Na3Mg6Al(PO4)6 (R-3c) by r2SCAN meta-GGA → net spin moment 0.00 μB/atom
BeCo$_{2}$O$_{4}$ (#62) by r2SCAN meta-GGA → bulk modulus K 255 GPa
Tm$_{11}$S$_{14}$ (#8) by r2SCAN meta-GGA → ω$_{p}$,mid/ω$_{p}$,min 8.8
dirhodium phosphide (Rh$_{2}$P) (#225) by isotropic Eliashberg theory in r2SCAN → isotropic Eliashberg T$_{c}$ (r2SCAN) 0.0 K [lab value: superconducting temperature = 1.3 K (C1, formula printed as PRh2)]
Nd$_{2}$Cd$_{6}$S$_{9}$ (#162) by r2SCAN with the gap of HSE06, with independent particles → film extinction coefficient at 193 nm 1.26, thin-film refractive index (n) at λ = 193 nm 2.37
Yb$_{4}$Bi$_{3}$ (#220) by DFT (PBEsol) → formation energy per atom -0.87 eV per atom
BaCd$_{2}$As$_{2}$ (#139) by HSE06+D3 → calculated VBM–CBM gap 0.21 eV [lab value: BaCd2As2 (P-3m1): band gap = 0.73 eV (powder, photoluminescence)]
Al$_{3}$BS$_{6}$ (#31) by r2SCAN meta-GGA → TDDFT reflectance at 58.4 nm 8.5 %, TDDFT reflectance at 30.4 nm 0.22 %, 1/α at 58.4 nm (TDDFT) 21.0 nm, 1/α at 30.4 nm (TDDFT) 331.2 nm